Calculated properties

When LaF3 [Pm-3n] is calculated with DD-RSH-CAM with spin-orbit coupling, the theoretical band gap is 10.40 eV. Experimentally, LaF3 (P-3c1) has a band gap of 9.7 eV.

When Y2NiAs2 [P63/mmc] is calculated with r2SCAN meta-GGA, the theoretical band gap is 0.00 eV.

We ran r²SCAN+U+rVV10 on Mg3Co9Si16O39(CN)F9 [P1] and found that its theoretical band gap is 3.28 eV.

When IrY2Se5 [Cm] (NM calculation) is calculated with r²SCAN+rVV10, the theoretical band gap is 0.17 eV.

We ran HSE06 hybrid DFT on TlN3O9 [R-3c] and found that its theoretical band gap is 3.01 eV.

When ScBi (scandium bismuthide) [P6_3/mmc] is calculated with r²SCAN+rVV10, the theoretical band gap is 0.00 eV.

When HgK4P2 [R-3m] is calculated with HSE06 hybrid DFT, the theoretical band gap is 1.70 eV.

When Pu5AgHg2 [Cmcm] is calculated with r2SCAN meta-GGA, the theoretical band gap is 0.00 eV.

We ran HSE06 hybrid DFT on ZnMg3O4 [I4/mmm] and found that its theoretical band gap is 4.40 eV.

We ran HSE06 hybrid DFT on wurtzite lithium bromide and found that its theoretical band gap is 6.21 eV. When LiBr (NaCl structure, Fm-3m) is measured, the band gap is 7.6 eV.

When CaB2H8 [Ccce] is calculated with HSE06 hybrid DFT, the theoretical band gap is 0.89 eV.

When In2BaGe2As2 [Cmcm] is calculated with r²SCAN+rVV10, the theoretical band gap is 0.00 eV.

When WC-type molybdenum phosphide is calculated with r2SCAN meta-GGA, the theoretical band gap is 0.00 eV. In experiments on MoP (P-6m2), the band gap is 0 eV (a metal, no gap).

We ran HSE06 hybrid DFT on Rh2VO6 [P42/mnm] and found that its theoretical band gap is 0.00 eV.

When Al6O10 [C2/m] is calculated with r2SCAN meta-GGA, the theoretical band gap is 5.33 eV.

When CrGa3Te6 [C2/m] is calculated with r²SCAN+rVV10 (remark: without spin-orbit coupling), the theoretical band gap is 0.22 eV.

We ran r2SCAN meta-GGA on theta-CuGa2 [P4/mmm] and found that its theoretical band gap is 0.00 eV.

When CuMn3Po4 [Pccm] is calculated with r2SCAN meta-GGA, the theoretical band gap is 0.00 eV.

When LaMoN3 [C2/c] is calculated with HSE06 hybrid DFT, the theoretical band gap is 3.09 eV.

We ran r²SCAN+rVV10 on Fe2SeS2 [P21/c] and found that its theoretical band gap is 0.19 eV.

We ran HSE06 hybrid DFT on LiHgO [I4/mmm] and found that its theoretical band gap is 1.91 eV.

When RbPO3 (rubidium metaphosphate) [Cmcm] is calculated with an optimally tuned hybrid with spin-orbit coupling, the theoretical band gap is 8.61 eV.

We ran r²SCAN+rVV10 on SO2 (sulfur dioxide) [Aea2] and found that its theoretical band gap is 2.81 eV.

We ran r²SCANh on LiBa2InO4 [I-4] and found that its theoretical band gap is 4.07 eV.

When Ho2SrTe4 [P2/m] is calculated with HSE06 hybrid DFT (remark: 4f levels left out), the theoretical band gap is 1.26 eV.

When AlWO4 [P-1] is calculated with HSE06 hybrid DFT, the theoretical band gap is 1.74 eV.

We ran DFT (PBEsol) on Ni3Ca4LiN4 [Pccm] and found that its theoretical band gap is 0.00 eV.

When Ba2MgN6H12 [R-3] is calculated with HSE06 hybrid DFT, the theoretical band gap is 4.09 eV.

When YGeO3 [P-1] is calculated with r2SCAN meta-GGA, the theoretical band gap is 4.40 eV.

When NaCrP2S6 [Fdd2] is calculated with HSE06 hybrid DFT, the theoretical band gap is 3.02 eV.

We ran r²SCAN+rVV10 on HgGe2Bi2 [P21/m] and found that its theoretical band gap is 0.00 eV.

We ran r2SCAN meta-GGA on HoIr2 [Fd-3m] (remark: 4f levels left out) and found that its theoretical band gap is 0.00 eV.